DFT results

Q: What does GGA-PBE give for cubic NiAs2?
A: The a-axis length is 5.804 angstrom.
In the lab, it shows a = 5.77 Å (diffraction).

Q: What does GGA-PBE give for Sb substituting for Te in Mg2Hg2Se3Te (space group P3m1) (1 in 4)?
A: The a-axis length is 4.406 angstrom, the lattice constant c is 14.53 angstrom, the mean dopant-site bond length (CN = 4) is 2.795 angstrom and the atomic volume change ΔΩ/Ω_0 is 0.001 %.

Q: What does GGA-PBEsol give for hexagonal ordered TiSi0.5Ge0.5 (space group P-6m2)?
A: The a-axis length is 3.480 angstrom, the lattice constant c is 6.454 angstrom, the ρ is 4.818 g/cm3, the avg. NN distance r_NN is 2.567 angstrom and the smallest interatomic separation is 2.557 angstrom.

Task: estimate the GGA-PBEsol result for a (110)-cut slab of HfSnS4 (~8 Å thick ({100} of the parent cubic lattice)).
Answer: a-axis length 7.302 angstrom, b 7.302 angstrom, avg. NN distance r_NN 2.439 angstrom and thickness between the outermost atoms 5.892 angstrom

Q: What does GGA-PBE give for Mn substituting for Mg in MgFeB4 (space group P6/mmm) (1 in 4)?
A: The a-axis length is 2.994 angstrom, the lattice constant c is 6.460 angstrom, the mean dopant-site bond length (CN = 12) is 2.418 angstrom and the atomic volume change ΔΩ/Ω_0 is -2.879 %.

Q: What does GGA-PBE give for tetragonal ScTi2TaO8 (space group I-4)?
A: The a-axis length is 4.925 angstrom, the lattice constant c is 10.47 angstrom, the ρ is 5.882 g/cm3, the avg. NN distance r_NN is 1.899 angstrom and the Ti–neighbour distance averaged over the 4 closest atoms is 1.860 angstrom.

Q: What does GGA-PBE give for In on the Cd site in orthorhombic Cd2SnO4 (site fraction 1/8)?
A: The a-axis length is 5.640 angstrom, the b is 10.16 angstrom, the lattice constant c is 3.252 angstrom, the mean dopant-site bond length (CN = 6) is 2.283 angstrom and the atomic volume change ΔΩ/Ω_0 is 0.747 %.

Task: estimate the GGA-PBE result for Te on the Se site in a sheet of GeSe (site fraction 1/18).
Answer: a-axis length 3.986 angstrom, b 4.275 angstrom, thickness between the outermost atoms 2.970 angstrom, mean dopant-site bond length (CN = 3) 2.817 angstrom and per-atom area change ΔA/A_0 0.637 %

Task: estimate the GGA-PBE result for BaTi2As2O (space group P4/mmm).
Answer: a-axis length 4.060 angstrom and lattice constant c 7.397 angstrom
When BaTi2As2O (P4/mmm) is measured, a = 4.046, c = 7.272 Å (powder).

Task: estimate the GGA-PBEsol result for Sc on the La site in orthorhombic LaYAl2O6 (space group Imm2) (site fraction 1/4).
Answer: a-axis length 5.256 angstrom, b 7.461 angstrom, lattice constant c 5.280 angstrom, mean dopant-site bond length (CN = 12) 2.593 angstrom and atomic volume change ΔΩ/Ω_0 -1.441 %

Task: estimate the r²SCAN result for N on the O site (2-fold site) in monoclinic ZnWO4 (site fraction 1/16).
Answer: a-axis length 4.677 angstrom, b 5.767 angstrom, lattice constant c 4.920 angstrom, mean dopant–nearest-neighbour distance 1.885 angstrom and atomic volume change ΔΩ/Ω_0 0.927 %

Task: estimate the r²SCAN result for Si substituting for As in CaAs2O6 (space group P-31m) (1 in 6).
Answer: a-axis length 4.826 angstrom, lattice constant c 5.093 angstrom, mean dopant-site bond length (CN = 6) 1.784 angstrom and atomic volume change ΔΩ/Ω_0 -1.187 %